Calculated properties

compound  symmetry  case  functional  result  observed
YNiLi  Pmma  on the lattice of YNiCu  hybrid DFT (HSE06)  density of states within about 0.2 eV of the Fermi level 0.466 states/eV per atom  -
BaIPZr  R3m  -  sX-LDA  calculated band gap 0.0 eV  -
In3Al4P4As3  R3m  at 4.5 GPa  DFT (r2SCAN)  calculated band gap 0.8 eV  -
MoSSe<sub>9</sub>Ta<sub>4</sub>  R3m  biaxial ε<sub>∥</sub> = +2.4%, (0001) plane  rVV10  volume 23 Å³ per atom  -
C4H8N3O4P  P1  at 4.5 GPa  HSE06+D3  calculated band gap 4.4 eV  -
Ga<sub>2</sub>GeMgN<sub>4</sub>  Pmm2  fixed MgGa<sub>2</sub>SnN<sub>4</sub> cell  DFT-PBEsol  bulk modulus 111 GPa  -
AgAl<sub>5</sub>In  P4/mmm  -  PET-MAD-S 1.6 (machine-learned potential)  volume 19 Å³ per atom  -
C<sub>6</sub>H<sub>4</sub>ClN<sub>3</sub>  P-1  -  PET-MAD-S 1.6+D3(BJ) (machine-learned potential)  volume 11 Å³ per atom  volume = 10.63 Å³/atom (100 K, diffraction)